First-principles data

PrMg [Pm-3m] | DFT (r2SCAN) (remark: metallic, and in good metals electrons carry most of the heat) | electronic contribution to the thermal conductivity at room temperature (Wiedemann–Franz law): 13 W/m-K | Pugh's ratio B/G: 1.64 | compressional wave velocity: 3.88 km s⁻¹ | v_t: 2.25 km s⁻¹ | Debye velocity: 2.50 km s⁻¹ | Debye temperature: 239 K | minimum lattice thermal conductivity κ_min: 0.48 W/m-K
tetragonal AlBaSi2Zn [I-4m2] | DFT (r2SCAN) (remark: metallic, and in good metals electrons carry most of the heat) | electronic contribution to the thermal conductivity at room temperature (Wiedemann–Franz law): 17 W/m-K | Pugh's ratio B/G: 2.19 | compressional wave velocity: 4.79 km s⁻¹ | v_t: 2.55 km s⁻¹ | Debye velocity: 2.85 km s⁻¹ | Debye temperature: 308 K | minimum lattice thermal conductivity κ_min: 0.73 W/m-K
monoclinic AlAuCu4 [C2/m] | DFT (r2SCAN) (remark: metallic, and in good metals electrons carry most of the heat) | electronic contribution to the thermal conductivity at room temperature (Wiedemann–Franz law): 150 W/m-K | Pugh's ratio B/G: 3.72 | compressional wave velocity: 4.53 km s⁻¹ | v_t: 2.02 km s⁻¹ | Debye velocity: 2.27 km s⁻¹ | Debye temperature: 288 K | minimum lattice thermal conductivity κ_min: 0.86 W/m-K
hexagonal MnNiP [P-62m] | DFT (r2SCAN) (remark: metallic, and in good metals electrons carry most of the heat) | Wiedemann–Franz estimate of the electron thermal conductivity in PBEsol at room temperature: 14 W/m-K | Pugh's ratio B/G: 1.66 | compressional wave velocity: 6.13 km s⁻¹ | v_t: 3.54 km s⁻¹ | Debye velocity: 3.93 km s⁻¹ | Debye temperature: 514 K | minimum lattice thermal conductivity κ_min: 1.4 W/m-K
tetragonal Au4In2La [I4/mmm] | DFT (r2SCAN) (remark: metallic, and in good metals electrons carry most of the heat) | electronic contribution to the thermal conductivity at room temperature (Wiedemann–Franz law): 28 W/m-K | Pugh's ratio B/G: 3.50 | compressional wave velocity: 3.31 km s⁻¹ | v_t: 1.50 km s⁻¹ | Debye velocity: 1.70 km s⁻¹ | Debye temperature: 183 K | minimum lattice thermal conductivity κ_min: 0.46 W/m-K
tetragonal GeLuTi [P4/nmm] | DFT (r2SCAN) (remark: metallic, and in good metals electrons carry most of the heat) | electronic contribution to the thermal conductivity at room temperature (Wiedemann–Franz law): 17 W/m-K | Pugh's ratio B/G: 1.55 | compressional wave velocity: 4.74 km s⁻¹ | v_t: 2.79 km s⁻¹ | Debye velocity: 3.09 km s⁻¹ | Debye temperature: 340 K | minimum lattice thermal conductivity κ_min: 0.78 W/m-K
AsCNb2 MAX phase [P63/mmc] | DFT (r2SCAN) (remark: metallic, and in good metals electrons carry most of the heat) | electronic contribution to the thermal conductivity at room temperature (Wiedemann–Franz law): 41 W/m-K | Pugh's ratio B/G: 1.66 | compressional wave velocity: 7.03 km s⁻¹ | v_t: 4.06 km s⁻¹ | Debye velocity: 4.51 km s⁻¹ | Debye temperature: 552 K | minimum lattice thermal conductivity κ_min: 1.4 W/m-K; vs measured: Debye temperature = 520 K (211 MAX phase, calorimetric)
cubic GaZr3 [Pm-3n] | DFT (r2SCAN) (remark: metallic, and in good metals electrons carry most of the heat) | electronic contribution to the thermal conductivity at room temperature (Wiedemann–Franz law): 13 W/m-K | Pugh's ratio B/G: 1.94 | compressional wave velocity: 5.08 km s⁻¹ | v_t: 2.81 km s⁻¹ | Debye velocity: 3.13 km s⁻¹ | Debye temperature: 339 K | minimum lattice thermal conductivity κ_min: 0.79 W/m-K
tetragonal Mg3RuSc2 [P4/mmm] | DFT (r2SCAN) (remark: metallic, and in good metals electrons carry most of the heat) | Wiedemann–Franz estimate of the electron thermal conductivity in PBEsol at room temperature: 76 W/m-K | Pugh's ratio B/G: 1.63 | compressional wave velocity: 5.60 km s⁻¹ | v_t: 3.25 km s⁻¹ | Debye velocity: 3.61 km s⁻¹ | Debye temperature: 390 K | minimum lattice thermal conductivity κ_min: 0.89 W/m-K
tetragonal BaIr2P2 [I4/mmm] | DFT (r2SCAN) (remark: metallic, and in good metals electrons carry most of the heat) | electronic contribution to the thermal conductivity at room temperature (Wiedemann–Franz law): 20 W/m-K | Pugh's ratio B/G: 1.95 | compressional wave velocity: 4.37 km s⁻¹ | v_t: 2.41 km s⁻¹ | Debye velocity: 2.69 km s⁻¹ | Debye temperature: 295 K | minimum lattice thermal conductivity κ_min: 0.69 W/m-K; vs measured: Debye temperature = 292 K (ThCr2Si2-type tetragonal, ceramic, calorimetric, low-temperature specific heat)
monoclinic AlNi3YZn [P2/m] | DFT (r2SCAN) (remark: metallic, and in good metals electrons carry most of the heat) | electronic contribution to the thermal conductivity at room temperature (Wiedemann–Franz law): 53 W/m-K | Pugh's ratio B/G: 2.07 | compressional wave velocity: 5.69 km s⁻¹ | v_t: 3.09 km s⁻¹ | Debye velocity: 3.44 km s⁻¹ | Debye temperature: 420 K | minimum lattice thermal conductivity κ_min: 1.1 W/m-K
cubic AuHfNi4 [F-43m] | DFT (r2SCAN) (remark: metallic, and in good metals electrons carry most of the heat) | electronic contribution to the thermal conductivity at room temperature (Wiedemann–Franz law): 59 W/m-K | Pugh's ratio B/G: 2.14 | compressional wave velocity: 5.09 km s⁻¹ | v_t: 2.73 km s⁻¹ | Debye velocity: 3.05 km s⁻¹ | Debye temperature: 388 K | minimum lattice thermal conductivity κ_min: 1.1 W/m-K
tetragonal C2Y [I4/mmm] | DFT (r2SCAN) (remark: metallic, and in good metals electrons carry most of the heat) | electronic contribution to the thermal conductivity at room temperature (Wiedemann–Franz law): 51 W/m-K | Pugh's ratio B/G: 2.55 | compressional wave velocity: 6.37 km s⁻¹ | v_t: 3.23 km s⁻¹ | Debye velocity: 3.62 km s⁻¹ | Debye temperature: 448 K | minimum lattice thermal conductivity κ_min: 1.2 W/m-K
monoclinic BaPtSb2 [P2/m] | r²SCAN+rVV10 (remark: metallic, and in good metals electrons carry most of the heat) | electronic part of the thermal conductivity (WF law, r2SCAN, 300 K): 22 W/m-K | Pugh's ratio B/G: 2.01 | compressional wave velocity: 3.24 km s⁻¹ | v_t: 1.77 km s⁻¹ | Debye velocity: 1.98 km s⁻¹ | Debye temperature: 192 K | minimum lattice thermal conductivity κ_min: 0.40 W/m-K
tetragonal GeRh2SiY [I4mm] | DFT (r2SCAN) (remark: metallic, and in good metals electrons carry most of the heat) | electronic contribution to the thermal conductivity at room temperature (Wiedemann–Franz law): 32 W/m-K | Pugh's ratio B/G: 1.83 | compressional wave velocity: 5.83 km s⁻¹ | v_t: 3.28 km s⁻¹ | Debye velocity: 3.65 km s⁻¹ | Debye temperature: 424 K | minimum lattice thermal conductivity κ_min: 1.1 W/m-K
tetragonal AsLaORh [P4/nmm] | DFT (r2SCAN) (remark: metallic, and in good metals electrons carry most of the heat) | electronic contribution to the thermal conductivity at room temperature (Wiedemann–Franz law): 8.8 W/m-K | Pugh's ratio B/G: 2.21 | compressional wave velocity: 4.54 km s⁻¹ | v_t: 2.41 km s⁻¹ | Debye velocity: 2.69 km s⁻¹ | Debye temperature: 304 K | minimum lattice thermal conductivity κ_min: 0.75 W/m-K